Simulation summary

M-type LuTaO4 (C2/c)
functional: PBEsol, at 300 K with vibrations
vibrationally corrected PBEsol equilibrium volume at 300 K: 11.82 Å³ per atom
experimental value: LuTaO4 (P2/c): volume = 11.92 Å³/atom (diffraction)

orthorhombic TiNiSi
functional: PBEsol, at 300 K with vibrations
vibrationally corrected PBEsol equilibrium volume at 300 K: 12.92 Å³ per atom
experimental value: volume = 13.19 Å³/atom (diffraction)